First-principles data

InLiRb₂Cl₆ (P4/mmm) | PET-OMat-S (machine-learned potential) (remark: without LO-TO splitting) | top zone-centre optical mode 313 cm^-1
C15 V₂Ta (Fd-3m) | MACE-MPA-0 (machine-learned potential) (remark: without LO-TO splitting) | top zone-centre optical mode 241 cm^-1
W₄Se₇Te (Cm) | PET-OMat-S+D3(BJ) (machine-learned potential) (remark: without LO-TO splitting) | top zone-centre optical mode 301 cm^-1
Al₂Cu₂Rh (R3m) | SevenNet-l3i5 (machine-learned potential) (remark: without LO-TO splitting) | top zone-centre optical mode 375 cm^-1
Ni₅CoPtMn (Pmmm) | SevenNet-0 (machine-learned potential) (remark: without LO-TO splitting) | top zone-centre optical mode 270 cm^-1
Zn₂MgO₃ (P3m1), (0001) in-plane biaxial strain of +1.5% | PBE (remark: without LO-TO splitting) | top zone-centre optical mode 554 cm^-1
PbHgS2 (R-3m), at 2 GPa | PET-OMAD-S (machine-learned potential) (remark: without LO-TO splitting) | top zone-centre optical mode 241 cm^-1
AlPS4 (P-42c), +0.8% biaxial strain in the (001) plane | PBE+D3(BJ) (remark: without LO-TO splitting) | top zone-centre optical mode 579 cm^-1
Li3As (P6/mmm) | PBE (remark: without LO-TO splitting) | top zone-centre optical mode 497 cm^-1
Ga₂InSc₂N₅ (R-3m) | PET-OMat-S (machine-learned potential) (remark: without LO-TO splitting) | top zone-centre optical mode 632 cm^-1
SnCu₂Ag (F-43m) | PET-MAD-S 1.6 (machine-learned potential) (remark: without LO-TO splitting) | top zone-centre optical mode 158 cm^-1
Ga₄As₃Sb (Amm2), at the lattice parameters of Ga₄P₃Sb | PBEsol (remark: without LO-TO splitting) | top zone-centre optical mode 288 cm^-1
TiO2 (P3121) | MACE-MPA-0 (machine-learned potential) (remark: without LO-TO splitting) | top zone-centre optical mode 922 cm^-1; vs experiment: TiO2 (rutile, P42/mnm): highest zone-centre phonon 826 cm⁻¹ (single crystal, B2g mode)
orthorhombic BaH₂, +2.4% uniaxial strain parallel to [100] | PBEsol (remark: without LO-TO splitting) | top zone-centre optical mode 966 cm^-1
SiGe (I-4m2), +1% uniaxial strain parallel to [110] | GFN1-xTB (tight binding) (remark: without LO-TO splitting) | top zone-centre optical mode 431 cm^-1; vs experiment: Si0.5Ge0.5 (diamond-type random alloy, Fd-3m): highest zone-centre phonon 490 cm⁻¹ (film, 300 K, Raman scattering)
VCrP₂ (Imm2) | MACE-MPA-0 (machine-learned potential) (remark: without LO-TO splitting) | top zone-centre optical mode 352 cm^-1